With DFT-PBE, we obtain for Cu2HgSiSe4 [I-4] (-2.4% biaxial strain in the (001) plane) (remark: doubtful) a strain component in the direction normal to (001) of 3.014 %.
Calculations on GeYSbSe4 [I-4m2] with PET-OMat-S (machine-learned potential) (remark: without LO-TO splitting) yield a highest Γ-point phonon frequency of 173 1/cm.
With DFT-PBEsol, we obtain for Pd8GeSi3 [Pm] a near-Fermi-level density of states (DOS, window half-width ≈ 0.4 eV) of 0.203 states/eV per atom.
With DFT-PBEsol, we obtain for Hf₂SnO₆ [P3̄m1] a CBM effective mass of 0.58 m_e.
Calculations on AgCu7O4 [R-3m] with WC yield a calculated band-gap energy of 0.41 eV.
With DFT-PBEsol, we obtain for ordered Hf₀.₅Zr₁.₅Cu [P2/m] (+3% shear deformation between [001] and [010]) a near-Fermi-level density of states (DOS, window half-width ≈ 0.4 eV) of 0.695 states/eV per atom.
With rev-vdW-DF2, we obtain for B₂NAs [P6̄m2] a D_calc of 3.420 g/cc, a ⟨dNN⟩ of 1.764 Å, an a-axis lattice constant of 3.055 Å and a mean As-site bond distance (CN = 3) of 1.764 Å.
Calculations on α-gallium(III) oxide (+1.2% [112̄0] uniaxial strain) with PET-OMAD-S (machine-learned potential) yield a volume of 9.8 A^3/atom. In experiments on unstrained Ga2O3 (C2/m), the volume is 10.44 Å³/atom (273 K, diffraction).
With DFT (LDA), we obtain for Fe₂Pt₃ [R3̄m] (ferromagnetic order) a calculated band-gap energy of 0.00 eV.
With DFT-HSE06, we obtain for ordered Hf₀.₂₅Ti₀.₇₅O₂ [C222] ((001) in-plane biaxial strain of -3%) a calculated lowest direct bandgap of 3.627 eV.
Calculations on MnFe₂Al [I4/mmm] ((100) in-plane biaxial strain of -0.75%) with DFT-PBEsol yield a net spin moment of 0.00 μB per atom. As measured, unstrained MnFe2Al (L21) has a saturation moment per atom of 0.395 μB (spontaneous magnetisation at 4.2 or 5 K).
With DFT-PBEsol, we obtain for ordered HfGe₀.₅Si₀.₅O₄ [I4̄] ((110) in-plane biaxial strain of -2.4%) a length of lattice vector c of 10.15 Å, a D_calc of 8.407 g/cc, a ⟨dNN⟩ of 1.776 Å, a minimum first-shell coordination distance d_min of Ge of 1.762 Å, a maximum first-shell Ge–neighbour separation r_max of 1.770 Å and a strain component in the direction normal to (110) of 2.214 %.
With DFT-PBEsol, we obtain for NaLi₂Bi₃S₆ [C2/m] (remark: doubtful) a direction-averaged hole mass mh (harmonic mean) of 1.157 m_e.
With rev-vdW-DF2, we obtain for ordered WS₀.₂₅Se₁.₇₅ [P3m1] a formation energy from the elements of -0.60 eV per atom.
Calculations on Cs₃CoZn₂F₉ [P6₃/mmc] with PBE+U yield a maximum local spin moment of 2.800 μB.
With DFT (LDA), we obtain for hexagonal-diamond Ge [P63/mmc] a K0 of 73 GPa. Measurements on Ge (phase not stated) find a bulk modulus of 77 GPa (powder, from equation-of-state fit, energy-dispersive X-ray diffraction).